Computed values

## Ba2BiNbO6 in R-3
DFT-HSE06 results
calculated minimum direct band gap: 3.14 eV
measured: Ba2BiNbO6 (double perovskite, R-3): smallest direct gap 3.24 eV (film, UV-vis transmission and reflection)

## BaTlGeH in P3m1
DFT-HSE06 results
calculated minimum direct band gap: 0.24 eV
density: 7.02 g cm⁻³
formation energy with respect to competing phases: 76 meV per atom

## PaOF3 in Cmcm
DFT-HSE06 results
calculated minimum direct band gap: 5.08 eV

## Ag2MnV2O8 in Cm
r²SCAN+U results
calculated minimum direct band gap: 1.07 eV

## CsAu in Cmcm
HSEsol results
calculated minimum direct band gap: 0.20 eV
density: 7.05 g cm⁻³
measured: CsAu (CsCl type, Pm-3m): density 7.065 g/cm³

## ordered HfBr0.5Cl2.5 in Amm2
DFT-HSE06 results
calculated minimum direct band gap: 0.85 eV

## NaBeP in P-6m2
DFT-HSE06 results
calculated minimum direct band gap: 2.34 eV

## ZnGaAsTe in R3m
DFT-HSE06 results
calculated minimum direct band gap: 0.79 eV

## NaLi2P in P63/mmc
DFT-HSE06 results
calculated minimum direct band gap: 2.05 eV

## AgBiTe2 in P3_221
HSEsol results
calculated minimum direct band gap: 0.83 eV
density: 8.34 g cm⁻³
measured: AgBiTe2 (phase not stated): density 8.14 g/cm³ (X-ray density); AgBiTe2 (rocksalt (B1), Fm-3m): band gap 0.3 eV

## Li3TlO2 in P2_1/m
r²SCANh results
calculated minimum direct band gap: 2.31 eV
density: 5.92 g cm⁻³

## CuScZr2S6 in P-31m
DFT-r2SCAN results
calculated minimum direct band gap: 0.99 eV

## TlHg3SbTe5 in R-3m
DFT-HSE06 results
calculated minimum direct band gap: 0.96 eV

## AgTe2Br in P2_1/c
DFT-HSE06 results
calculated minimum direct band gap: 1.73 eV

## Sr2MnSnO6 in R-3
DFT-HSE06 results
calculated minimum direct band gap: 2.64 eV

## Hf2SnO6 in Pbcn
r²SCANh results
calculated minimum direct band gap: 5.56 eV
calculated band gap including spin-orbit coupling: 5.56 eV
density: 8.74 g cm⁻³
formation energy with respect to competing phases: 28 meV per atom

## TlCaBr3 in R3c
DFT-HSE06 results
calculated minimum direct band gap: 4.99 eV

## SrCrTeO6 in P-421m
r²SCAN+U+rVV10 results
calculated minimum direct band gap: 2.57 eV

## Tl4GeTe4 in P-42_1c
DFT-HSE06 results
calculated minimum direct band gap: 1.01 eV

## CsICl2 in Pa-3
DFT-HSE06 results
calculated minimum direct band gap: 3.77 eV

## Ga2ZrI6 in R-3
DFT-HSE06 results
calculated minimum direct band gap: 1.72 eV

## TlLuTa2O8 in C2
DFT-HSE06 results
calculated minimum direct band gap: 3.41 eV

## SnIr2Se5 in P2/m
DFT-HSE06 results
calculated minimum direct band gap: 1.41 eV

## Tl2Hg3S4 in C2
DFT-HSE06 results
calculated minimum direct band gap: 2.28 eV

## blossite (Cu2V2O7)
DFT-r2SCAN results
calculated minimum direct band gap: 1.43 eV

## Tl2O in R-3m
DFT-HSE06 results
calculated minimum direct band gap: 0.78 eV

## Li2Ti2WOF14 in Cc
DFT-HSE06 results
calculated minimum direct band gap: 4.86 eV

## Rb2NiP2 in Cmcm
DFT-HSE06 results
calculated minimum direct band gap: 2.02 eV

## B2H6 in C2/m
r²SCAN+D4 results
calculated minimum direct band gap: 5.45 eV

## Cs6AuSbTe in P-6
DFT-HSE06 results
calculated minimum direct band gap: 0.98 eV

## Tl2NbOF5 in I4mm
DFT-HSE06 results
calculated minimum direct band gap: 5.00 eV

## Sr2Mg(BO3)2 in C2/m
DFT-HSE06 results
calculated minimum direct band gap: 6.59 eV
measured: optical gap 7.21 eV (single crystal, UV cut-off edge in transmission)